r2SCAN meta-GGA run on BaAu2ZnGa [I-4m2] finished: computed band gap = 0.00 eV
HSE06 hybrid DFT run on HfPtO4 [#109] finished: computed smallest direct gap = 2.803 eV
DFT (PBEsol) run on ordered Mg0.75Zn0.25O [#123], -4.5% strain applied along the [100] axis finished: energy relative to the unstrained cell = 19.19 meV/atom, uniaxial stress, positive in tension = -14.49 GPa
AM05+SOC run on YRh2B2C [I4/mmm] (remark: doubtful: it includes the strain energy of another functional's geometry) finished: energy of formation = -0.60 eV per atom
DFT (PBEsol) run on LaNiO3 [#167] finished: density of states within about 0.4 eV of the Fermi level = 0.390 states/eV per atom, spin polarisation near the Fermi level = -11.40 %, largest spin moment on one atom = 0.202 μB
PET-OMAD-S (machine-learned potential) run on GeSiC [Imm2], -1.5% uniaxial strain along [100] finished: lowest optical phonon at the zone centre (negative if imaginary) = 167.6 cm⁻¹
HSE06 hybrid DFT run on scheelite CaWO4, +3.38% shear deformation between [110] and [001] finished: mean distance to the nearest neighbour = 1.885 Å, shortest distance from W to its first shell of neighbours = 1.778 Å, longest distance from W to its first shell of neighbours = 1.783 Å
r2SCAN meta-GGA run on InAl3AsSb3 [#160], in the GaAl3AsSb3 lattice finished: mean distance to the nearest neighbour = 2.573 Å, mean distance from the In site to its 4 nearest neighbours = 2.722 Å
PET-MAD-S 1.6 (machine-learned potential) run on LuNbN2 [#194] (remark: without LO-TO splitting) finished: top optical phonon = 654 cm⁻¹
PBEsol+DMFT run on Ni7Ge [Fm-3m], +2.4% biaxial strain in the (001) plane finished: largest lasting moment of a d shell in the paramagnet = 0.301 μB, largest instantaneous moment of a d shell = 1.046 μB, mass enhancement of the quasiparticles = 2.016
r2SCAN meta-GGA run on LaRu2 [Fd-3m], on the lattice of LaCo2 (remark: without LO-TO splitting) finished: top optical phonon = 320 cm⁻¹
r2SCAN+D3(BJ) run on Ti3Mo3AgAl [#146] finished: volume = 15.6 Å³ per atom
DFT-LDA run on MoWAl [#107] finished: density of states within about 0.2 eV of the Fermi level = 0.754 states/eV per atom, mean Fermi velocity = 3.582 10⁵ m/s
r2SCAN+SOC run on AgInSn2 [#123] finished: density of states within about 0.2 eV of the Fermi level = 0.396 states/eV per atom, mean Fermi velocity = 9.562 10⁵ m/s
HSE06 hybrid DFT run on ordered Cs0.75Rb1.25Se [#6], in the Cs3Rb5Te4 lattice finished: mean distance to the nearest neighbour = 3.542 Å, mean distance from the Se site to its first shell of neighbours = 3.758 Å
DFT-LDA run on CrPt [#123] (remark: not the ground state; doubtful; without LO-TO splitting) finished: top optical phonon = 220 cm⁻¹
SevenNet-0 (machine-learned potential) run on CsCaCO3F [#187] finished: volume = 16.8 Å³ per atom [experiment: CsCaCO3F (P-62m): volume 16.19 Å³/atom (293 K, diffraction)]
r2SCAN meta-GGA run on NiSn [P63/mmc] finished: resistivity at 300 K = 6.3 μΩ cm
HSE06 hybrid DFT run on AlBN2 [Pc], +1.5% uniaxial strain along [001] finished: computed smallest direct gap = 4.440 eV
HISS run on Zn2Cd2Se2TeS [P1] finished: computed band gap = 2.25 eV
PBEsol+DMFT run on tetrataenite (NiFe), +3.6% shear deformation between [001] and [100] finished: largest lasting moment of a d shell in the paramagnet = 2.240 μB, largest instantaneous moment of a d shell = 2.587 μB
HSE06 hybrid DFT run on LuIn2Te2S2 [Cm] finished: energy of formation = -0.89 eV per atom
DFT (PBEsol) run on SrAlSi [#129] finished: resistivity from phonons at 300 K (in the basal plane) = 24.32 μΩ cm, resistivity from phonons at 300 K (along c) = 59.83 μΩ cm, electron-phonon coupling constant λ = 0.496, electrons' mean free path at 300 K = 4.947 nm
SCAN run on ZnPdP [#216] finished: density of states within about 0.2 eV of the Fermi level = 0.419 states/eV per atom, mean Fermi velocity = 7.450 10⁵ m/s